DFT results

1. NaHS (Pmc2$_1$): LDA energy of formation -0.77 eV/atom; vs experiment: NaHS (R-3m): formation enthalpy = -56.5 kcal/mol (298 K)
2. ordered AuBr$_{0.5}$I$_{0.5}$ (Cmme), zinc incorporated on the gold sublattice (6-fold site), substituted fraction x = 1/16: r2SCAN+D3(BJ) lattice constant a 5.926 Å, lattice constant b 6.301 Å, lattice constant c 13.04 Å, change in volume per atom 1.528 %
3. YSi3 (I4/mmm), Ni substituting for Si (site 2 of 2), 1 in 24: AM05 density of states within about 0.4 eV of the Fermi level 0.362 states/eV per atom
4. TiHf2C2N (P3m1), neutral C vacancy (next to 3 Hf and 3 Ti), 24-atom cell, from the pure elements: HSE06 (remark: doubtful: it includes the strain energy of another functional's geometry) defect formation energy 1.71 eV
5. L12-ordered CoPt$_3$: PBEsol net moment 0.71 μB/atom; vs experiment: saturation moment per atom = 0.61 μB
6. UB12 (Fm-3m), (001) surface, 11.1 Å film: HSE06 density of states within about 0.2 eV of the Fermi level 0.177 states/eV per atom
7. BiTeSe$_4$ (P2/m), sheet, 2 monolayers: r2SCAN+D3(BJ) cleavage energy 0.39 J/m2
8. SrLa$_2$RuO$_6$ (R-3), neutral vacant lanthanum site, periodic cell with 30 atoms: HSE06 calculated widest gap near the Fermi level 2.321 eV, calculated gap between filled and empty levels 2.321 eV, net spin moment of the cell 9 μB, largest spin moment on one atom 1.869 μB
9. Hg$_4$Mg$_8$Te$_7$SSe$_4$ (P3m1): PBEsol density 5.060 g/cm³, mean distance to the nearest neighbour 2.648 Å, lattice constant a 8.874 Å, lattice constant c 10.77 Å, mean distance from S to its 4 nearest neighbours 2.495 Å, mean distance from Te to its 4 nearest neighbours 2.772 Å
10. Ag4Zn2Al (Cmmm), neutral Zn-on-Al antisite, 28-atom cell, from the pure elements: r2SCAN (remark: doubtful: it includes the strain energy of another functional's geometry) defect formation energy 0.15 eV
11. Zn$_6$S$_3$Se$_2$Te (P3m1), neutral vacant zinc site (site 6 of 6), 36-atom cell, chemical potentials of the pure elements: LDA (remark: doubtful: it includes the strain energy of another functional's geometry) defect formation energy 3.47 eV
12. Mg$_5$YPt (Cmcm), nickel incorporated on the platinum sublattice, substituted fraction x = 1/6: HSE06 density of states within about 0.4 eV of the Fermi level 0.402 states/eV per atom
13. RuCoPbO6 (P312), neutral H interstitial, 27-atom cell: HSE12s net spin moment of the cell 8.013 μB, largest spin moment on one atom 1.732 μB
14. ZrReS4, neutral S vacancy (site 2 of 3) in a sheet, 36-atom cell, from the pure elements: r2SCAN+SOC (remark: doubtful: it includes the strain energy of another functional's geometry) defect formation energy 2.80 eV
15. ordered Sn$_{0.25}$Ge$_{0.75}$O$_2$ (C2/m), neutral interstitial oxygen, 36-atom cell, chemical potentials of the pure elements: LDA (remark: doubtful: it includes the strain energy of another functional's geometry) defect formation energy 2.59 eV
16. Ti$_5$NbZn$_6$ (Immm), (001) face, d$_{slab}$ = 17.8 Å: r2SCAN calculated band gap 0.00 eV